Computed values

AlPb2AgLa in #119
functional: BEEF-vdW
heat of formation: -0.10 eV/atom

MnCdAl2 in I4/mmm, on the lattice of MnGaAl2
functional: HSE06
net spin moment: 0.87 Bohr magnetons per atom

In3AgIr2Y3 in #189, at 2 GPa
functional: r2SCAN
dilatation ΔV/V: -1.857 %

Pb2AgLiS3 in #8
functional: HSE06
electron effective mass m*: 0.30 m_0

PtRuTaMg in #216
functional: MACE-MPA-0 (machine-learned potential)
softest optical mode frequency at q = 0 (negative if unstable): 127.1 1/cm

AlNi5Co in #107
functional: WC
DOS within ~0.2 eV of E_F: 1.234 states/eV per atom
spin polarization near the Fermi level: -65.68 %
largest on-site spin moment: 1.739 μ_B

ZnGeSi2N4 in #82
functional: r2SCAN
DOS within ~0.2 eV of E_F: 0.080 states/eV per atom

Cs2US4 in I4/mmm
functional: r2SCAN+D4
volume per atom: 33.4 Å³/atom

Rb4Te3Se in #6
functional: HSE06
calculated energy band gap: 1.68 eV

CH3Cl in Cmc21
functional: r2SCAN+D3(BJ)
electron effective mass m*: 0.90 m_0

SmRuGe in P4/nmm
functional: N12
remark: doubtful: it includes the strain energy of another functional's geometry
heat of formation: -0.62 eV/atom

Pb2SnZnS4 in Pm
functional: WC
remark: doubtful: it includes the strain energy of another functional's geometry
heat of formation: -0.46 eV/atom

Mo8Ni in #139
functional: r2SCAN
ρ_calc: 10.05 g/cc
mean nearest-neighbour distance: 2.677 angstrom
a-axis length: 9.291 angstrom
lattice constant c: 3.161 angstrom
mean distance d_avg of the 8 nearest atoms from the Ni site: 2.681 angstrom

TiPtAu7 in Imm2
functional: r2SCAN+SOC
volume per atom: 17.0 Å³/atom

C3H6CrN2O6 in P21/m, -2.25% biaxial strain in the (001) plane, other dimensions held
functional: rVV10
E_strained − E_unstrained: 1.611 meV per atom
mean in-plane stress σ_∥ (positive = tensile): -1.180 GPa

B-tantala, -4.5% uniaxial strain along [100]
functional: evGW@r2SCAN
calculated direct gap E_g,dir: 5.787 eV
experiment: unstrained Ta2O5 (Amm2): band gap = 4.0 eV (powder, diffuse reflectance)

GaPd6Mg in #123
functional: vdW-DF2
DOS within ~0.2 eV of E_F: 1.135 states/eV per atom

W2LaSiGeC in #99
functional: r2SCAN+SOC
DOS within ~0.2 eV of E_F: 0.362 states/eV per atom

Ga2PdPt3Y2 in #156
functional: r2SCAN+SOC
DOS within ~0.2 eV of E_F: 0.491 states/eV per atom

C4F6 in #166, +1% biaxial strain in the (0001) plane
functional: r2SCAN+D3(BJ)
remark: without LO-TO splitting
highest Γ-point phonon frequency: 2387 1/cm

TiTa3Co8 in P3m1
functional: PET-OMat-S (machine-learned potential)
volume per atom: 12.5 Å³/atom

AuZnPd2Pt4Mg8 in #10
functional: LDA
remark: doubtful: it includes the strain energy of another functional's geometry
heat of formation: -0.71 eV/atom

SnInCu in #129
functional: PET-OMAD-S (machine-learned potential)
volume per atom: 21.0 Å³/atom

ErLuNi2Ga4 in Amm2
functional: MACE-MPA-0 (machine-learned potential)
remark: without LO-TO splitting
highest Γ-point phonon frequency: 205 1/cm